| compound | symmetry | functional | volume [Å³/atom] | experiment |
|---|---|---|---|---|
| LaAu2Si2 | P4/nmm | PET-OMat-S (machine-learned potential) | 20.0 | LaAu2Si2 (I4/mmm): volume 19.15 Å³/atom (diffraction) |